tetragonal YNbO4 (yttrium niobate) in P-4m2, #115, pressure: 5 GPa by r2SCAN meta-GGA -> volume 11 Å³/atom [observed: YNbO4 (C2/c) at ambient pressure: volume 12.36 Å³/atom (diffraction)]
orthorhombic NbW in Cmmm, #65, uniaxial [010] strain of +0.75% by GGA-PBEsol (remark: without LO-TO splitting) -> highest zone-center phonon 237 cm-1
orthorhombic CaHf2O5 in Cmcm, #63, at the lattice parameters of CaTi2O5 by DFT-LDA -> calculated band gap 4.5 eV
hexagonal Pt2Zn3 in P6_3/mmc, #194 by GGA-PBEsol -> bulk modulus 125 GPa